TiNbGe2Si2 in F222, no. 22; PW91; volume: 15.4 Å³ per atom
hcp Sc in P63/mmc, at 3 GPa; MACE-MPA-0 (machine-learned potential); volume: 22.8 Å³ per atom [observed: Sc (P63/mmc) at ambient pressure: volume = 24.97 Å³/atom (diffraction)]
Hf2GeO6 in P-3m1, no. 164; SevenNet-l3i5 (machine-learned potential); volume: 10.4 Å³ per atom
ScAlP2 in P3m1, no. 156, under 4 GPa pressure; DFT-PBE; volume: 22.3 Å³ per atom
FeVO4 in Cmmm, no. 65; DFT (LDA); volume: 8.9 Å³ per atom [observed: FeVO4 (Cmcm): volume = 11.86 Å³/atom (diffraction)]
ordered PbSe0.5Te0.5 in R-3m, no. 166, -1% isotropic strain within the (0001) plane; DFT (LDA); volume: 29.2 Å³ per atom
CaSrF2I2 in R-3m; PBE+D3; volume: 28.6 Å³ per atom
HfPt2SeTe5 in P3m1; PBE+D3(BJ); volume: 25.4 Å³ per atom
NiCoO2 in R-3m, no. 166; rigid-ion Morse (force field); volume: 13.2 Å³ per atom
GaAlNSb in R3m, no. 160; PBE+D3; volume: 19.3 Å³ per atom
Ba3Mo2O7 in I4/mmm, no. 139, -2% isotropic strain within the (110) plane; vdW-DF-cx; volume: 14.1 Å³ per atom
Ni2SbBr in P-4m2; DFT-PBEsol; volume: 19.8 Å³ per atom
hexagonal Na3P in P63/mmc; PW91; volume: 23.9 Å³ per atom [observed: volume = 23.32 Å³/atom (165 K, diffraction)]
Ga3PAs2 in Imm2; PET-OMAD-S (machine-learned potential); volume: 21.8 Å³ per atom
InGaO3 in Cm, no. 8, +1.5% isotropic strain within the (100) plane; PET-OMAD-S (machine-learned potential); volume: 12.1 Å³ per atom [observed: unstrained InGaO3 (P63/mmc): volume = 11.42 Å³/atom (diffraction)]
PbHfN2 in P4/nmm, no. 129; CHGNet 0.3.0 (machine-learned potential); volume: 16.8 Å³ per atom
Au4InSn in R3; PET-OMAD-S (machine-learned potential); volume: 19.5 Å³ per atom
Os4Hg3Si3 in C2/m; DFT-PBEsol; volume: 17.0 Å³ per atom
NbO in Pm-3m, no. 221, +1% isotropic strain within the (001) plane; DFT-PBE; volume: 13.1 Å³ per atom [observed: unstrained NbO (Pm-3m): volume = 12.44 Å³/atom (diffraction)]
rock-salt ZrSe in Fm-3m, no. 225; DFT-PBEsol; volume: 19.9 Å³ per atom
AlB5As6 in Amm2, no. 38; GFN1-xTB (tight binding); volume: 17.4 Å³ per atom
ScAlO3 in R3, no. 146, ordered R3 structure with 50% unlike-atom pairs; rigid-ion Morse (force field); volume: 10.1 Å³ per atom [observed: ScAlO3 (Pnma): volume = 9.30 Å³/atom (diffraction)]
RbKPtI6 in F-43m, no. 216, +0.75% axial strain in the [111] direction; DFT-PBEsol; volume: 38.2 Å³ per atom
SiPt in I-4m2, no. 119; DFT-PBE; volume: 15.9 Å³ per atom [observed: SiPt (Pnma): volume = 14.79 Å³/atom (diffraction)]
Sc2PdIn in F-43m, no. 216; MACE-MPA-0 (machine-learned potential); volume: 19.5 Å³ per atom
SrMgHfTiO6 in F-43m, at 8 GPa; DFT-PBEsol; volume: 11.9 Å³ per atom
HgMg2O3 in Cm, no. 8; SevenNet-l3i5 (machine-learned potential); volume: 14.1 Å³ per atom
rock-salt SrSe in Fm-3m, no. 225; DFT (LDA); volume: 28.9 Å³ per atom [observed: volume = 30.23 Å³/atom (diffraction)]
Zr3Al3C5 in P63/mmc, no. 194, under 3 GPa pressure; DFT-PBEsol; volume: 11.9 Å³ per atom
ScTi4TaGa8 in C2/m, no. 12, -2% axial strain in the [001] direction; DFT-PBE; volume: 16.4 Å³ per atom
tetradymite-type Sb2SeTe2, +3% axial strain in the [11-20] direction; PET-MAD-S 1.6+D3(BJ) (machine-learned potential); volume: 31.3 Å³ per atom [observed: unstrained Sb2SeTe2 (R-3m): volume = 30.32 Å³/atom (302 K, diffraction)]
PdCo in R-3m; revTPSS (remark: not the ground state); volume: 12.8 Å³ per atom